- Ni9SiSb2 [P4/mmm, #123]: r²SCAN bulk modulus 201 GPa
- Sr2Cu(SeO3)2Cl2 [P2_1/c, #14]: r²SCAN bulk modulus 55 GPa
- RhSbAs [P21/c]: r2SCAN+rVV10 bulk modulus 136 GPa
- cubic germanium(II) telluride: r2SCAN+rVV10 bulk modulus 54 GPa [experiment: GeTe (rhombohedral, R3m): bulk modulus 38.7 GPa (ceramic, 300 K, derived from ultrasonic sound velocities)]
- KSn3As3 [Pnma, #62]: r2SCAN+rVV10 bulk modulus 23 GPa
- Li4Ni3Mn3W2O16 [Cm]: r2SCAN+U bulk modulus 132 GPa
- Li8Ti4O11 [P1, #1]: r²SCAN bulk modulus 107 GPa
- CuAl2S4 [Fd-3m]: r²SCAN bulk modulus 94 GPa
- Sr4Bi2O [I4/mmm, #139]: r2SCAN+rVV10 bulk modulus 43 GPa
- triarsenic acid [P-1, #2]: r2SCAN+rVV10 bulk modulus 32 GPa
- Ba4GdCu3O9 [Pm-3n, #223]: r²SCAN bulk modulus 116 GPa
- NiAs-type baria [P6_3/mmc, #194]: r2SCAN+rVV10 bulk modulus 78 GPa [experiment: BaO (halite, Fm-3m): bulk modulus 66.2 GPa (isothermal)]
- PbGa2Br4 [Cmmm, #65]: r2SCAN+rVV10 bulk modulus 14 GPa
- YHf3N4 [Cmmm, #65]: r²SCAN bulk modulus 252 GPa
- Ag2CdSiTe3Se [P1, #1]: r²SCAN bulk modulus 44 GPa
- marcasite-type iron diphosphide [Pnnm, #58]: r²SCAN bulk modulus 188 GPa
- Ca3Fe3(AsO4)4 [P2_1/c, #14]: r2SCAN+U bulk modulus 63 GPa
- MnSnO4 [Cmmm, #65]: r2SCAN+U bulk modulus 221 GPa
- ThOs2Ge2 [I4/mmm, #139]: r²SCAN bulk modulus 178 GPa
- Cu3Ga3SiSe8 [P-4, #81]: r²SCAN bulk modulus 58 GPa
- Mn2Co3Si [P-3m1]: r²SCAN bulk modulus 227 GPa
- Bi5Ru2O12 [C2/m]: r²SCAN bulk modulus 118 GPa
- CrRh3 [Pm-3m, #221]: r²SCAN bulk modulus 241 GPa
- GdCuO3 [R-3c, #167]: r2SCAN+U bulk modulus 186 GPa
- caesium metaborate [R-3c, #167]: r²SCAN bulk modulus 27 GPa
- LaVGe3 [P6_3/mmc, #194]: r²SCAN bulk modulus 90 GPa
- Cr4Al [R-3m, #166]: r²SCAN bulk modulus 114 GPa
- Ti3GeN [Cmcm, #63]: r²SCAN bulk modulus 180 GPa
- Ca2Ga2O5 [Ima2]: r²SCAN bulk modulus 145 GPa
- MgCu6Al6 [Immm, #71]: r²SCAN bulk modulus 120 GPa
- PbTi2O5 [Pmmn, #59]: r2SCAN+U bulk modulus 53 GPa
- ZrTiZnN [Cmcm, #63]: r²SCAN bulk modulus 162 GPa